Q: What does GGA-PBE give for HfSn3O8 [Immm]?
A: The calculated density is 7.233 g/cm3, the average nearest-neighbor distance is 2.093 Å, the lattice parameter a is 6.485 Å, the unit cell dimension b is 6.837 Å, the cell length c is 6.862 Å and the mean Sn-site bond distance (CN = 6) is 2.096 Å.

Task: estimate the GGA-PBEsol result for cubic ScN (-3.6% axial strain in the [110] direction).
Answer: calculated density 4.498 g/cm3, average nearest-neighbor distance 2.201 Å, min. Sc–1NN distance 2.201 Å, d_max from Sc to its first coordination shell 2.248 Å and mean transverse normal strain 0.703 %
Experiment gives unstrained ScN (Fm-3m) a density of 4.2 g/cm³.

Task: estimate the GGA-PBEsol result for NaCl-type AlAs (under biaxial strain of -1.5% in the (001) plane).
Answer: calculated density 4.788 g/cm3, average nearest-neighbor distance 2.586 Å, min. As–1NN distance 2.586 Å, d_max from As to its first coordination shell 2.642 Å and ε_⊥ (normal to the (001) plane) 0.617 %
As measured, unstrained AlAs (F-43m) has a density of 3.729 g/cm³ (300 K).

Task: estimate the GGA-PBEsol result for orthorhombic FeSbI [Pmn2_1].
Answer: calculated density 7.954 g/cm3, average nearest-neighbor distance 2.516 Å, lattice parameter a 3.806 Å, unit cell dimension b 5.409 Å, cell length c 6.176 Å and mean Sb-site bond distance (CN = 3) 2.505 Å

Q: What does GGA-PBE give for rock-salt GeSe [Fm-3m]?
A: The calculated density is 5.565 g/cm3, the average nearest-neighbor distance is 2.828 Å, the lattice parameter a is 5.656 Å and the mean Se-site bond distance (CN = 6) is 2.828 Å.
Experimentally, GeSe (Fm-3m) has a = 5.73 Å (high-temperature cubic B1). Experimentally, GeSe (orthorhombic, Pnma) has a density of 5.6 g/cm³ (298 K).

Task: estimate the GGA-PBE result for hexagonal Ta2NbC3 [P-6].
Answer: calculated density 11.10 g/cm3, average nearest-neighbor distance 2.170 Å, lattice parameter a 5.302 Å, cell length c 3.016 Å and mean C-site bond distance (CN = 5) 2.195 Å

Task: estimate the GGA-PBEsol result for CsScCl4 [R-3m].
Answer: calculated density 3.120 g/cm3, average nearest-neighbor distance 2.700 Å, lattice parameter a 4.792 Å, cell length c 25.66 Å and mean Sc-site bond distance (CN = 8) 2.705 Å

Q: What does GGA-PBE give for trigonal Ge3C [P3m1]?
A: The calculated density is 4.935 g/cm3, the average nearest-neighbor distance is 2.193 Å, the lattice parameter a is 3.821 Å, the cell length c is 12.24 Å and the mean C-site bond distance (CN = 4) is 2.176 Å.

Task: estimate the r²SCAN result for Ba2BiSbO6 [Fm-3m] (+2.4% biaxial strain in the (001) plane).
Answer: calculated density 7.117 g/cm3, average nearest-neighbor distance 2.242 Å, min. O–1NN distance 1.977 Å, d_max from O to its first coordination shell 2.028 Å and ε_⊥ (normal to the (001) plane) -1.196 %

Q: What does GGA-PBEsol give for double perovskite Cs2NaScCl6 [Fm-3m]?
A: The calculated density is 3.220 g/cm3, the average nearest-neighbor distance is 2.739 Å, the lattice parameter a is 10.41 Å and the mean Sc-site bond distance (CN = 6) is 2.470 Å.
Experimentally, it has a = 10.488 Å (X-ray powder diffraction).

Q: What does GGA-PBE give for monoclinic In2Ge2O7?
A: The calculated density is 5.448 g/cm3, the average nearest-neighbor distance is 1.838 Å, the lattice parameter a is 6.764 Å, the unit cell dimension b is 8.973 Å, the cell length c is 5.009 Å and the lattice parameter β (conventional cell) is 102.5 deg.
In experiments on it, a = 6.647, b = 8.773, c = 4.918 Å (300 K, X-ray diffraction, on the paper's own axes).

Q: What does PBE+D3(BJ) give for WReS2Te2 [P-6m2]?
A: The calculated density is 9.618 g/cm3, the average nearest-neighbor distance is 2.566 Å, the lattice parameter a is 3.236 Å, the cell length c is 13.12 Å and the mean W-site bond distance (CN = 6) is 2.428 Å.

Task: estimate the r²SCAN result for cubic AuIn5Se8 [F-43m].
Answer: calculated density 6.300 g/cm3, average nearest-neighbor distance 2.644 Å, lattice parameter a 11.39 Å and mean Au-site bond distance (CN = 4) 2.584 Å

Task: estimate the GGA-PBE result for hexagonal TaAlN2 [P-6].
Answer: calculated density 9.033 g/cm3, average nearest-neighbor distance 2.034 Å, lattice parameter a 5.135 Å, cell length c 5.698 Å and mean first-shell distance at the Al site 2.087 Å

Task: estimate the GGA-PBE result for orthorhombic KInH2O2 [Amm2].
Answer: calculated density 3.224 g/cm3, average nearest-neighbor distance 1.441 Å, lattice parameter a 3.994 Å, unit cell dimension b 4.043 Å, cell length c 11.99 Å and mean first-shell distance at the In site 2.272 Å

Q: What does rev-vdW-DF2 give for MoSeTe [P-3m1]?
A: The calculated density is 7.323 g/cm3 and the average nearest-neighbor distance is 2.611 Å.

Q: What does GGA-PBE give for Pb3SnO [Pm-3m]?
A: The calculated density is 9.523 g/cm3, the average nearest-neighbor distance is 2.756 Å, the lattice parameter a is 5.090 Å and the mean Pb-site bond distance (CN = 2) is 2.545 Å.

Task: estimate the r2SCAN+D3(BJ) result for hexagonal Mg2SbS2 [P6_3/mmc].
Answer: calculated density 3.253 g/cm3, average nearest-neighbor distance 2.546 Å, lattice parameter a 3.928 Å, cell length c 17.92 Å and mean S-site bond distance (CN = 3) 2.352 Å

Q: What does GGA-PBE give for L12 ScPt3 [Pm-3m]?
A: The calculated density is 16.31 g/cm3, the average nearest-neighbor distance is 2.831 Å, the lattice parameter a is 4.004 Å and the mean Pt-site bond distance (CN = 12) is 2.831 Å.
In the lab, ScPt3 (Pm-3m) shows a = 3.954 Å (Cu3Au type).

Q: What does GGA-PBE give for hexagonal InGa2Sb3 [P6_3mc]?
A: The calculated density is 5.325 g/cm3, the average nearest-neighbor distance is 2.727 Å, the lattice parameter a is 4.484 Å, the cell length c is 22.20 Å and the mean Sb-site bond distance (CN = 4) is 2.757 Å.

Q: What does rVV10 give for beta-GaN?
A: The calculated density is 5.786 g/cm3, the average nearest-neighbor distance is 1.983 Å, the lattice parameter a is 4.581 Å and the mean Ga-site bond distance (CN = 3) is 1.983 Å.
Measurements on it find a density of 6.095 g/cm³ (zincblende) and a = 4.5 Å (zincblende, 298 K).

Task: estimate the GGA-PBEsol result for rhombohedral MgCdSSe [R3m].
Answer: calculated density 4.054 g/cm3, average nearest-neighbor distance 2.494 Å, lattice parameter a 4.164 Å, cell length c 20.27 Å and mean Mg-site bond distance (CN = 4) 2.525 Å

Q: What does GGA-PBE give for tetragonal CeFeRuP2 [I-4m2]?
A: The calculated density is 7.763 g/cm3, the average nearest-neighbor distance is 2.459 Å, the lattice parameter a is 3.966 Å and the mean Ru-site bond distance (CN = 4) is 2.305 Å.

Q: What does PBE+D3(BJ) give for trigonal NbWS2Se2 [P3m1]?
A: The calculated density is 7.214 g/cm3, the average nearest-neighbor distance is 2.477 Å, the lattice parameter a is 3.284 Å, the cell length c is 12.29 Å and the mean Nb-site bond distance (CN = 6) is 2.513 Å.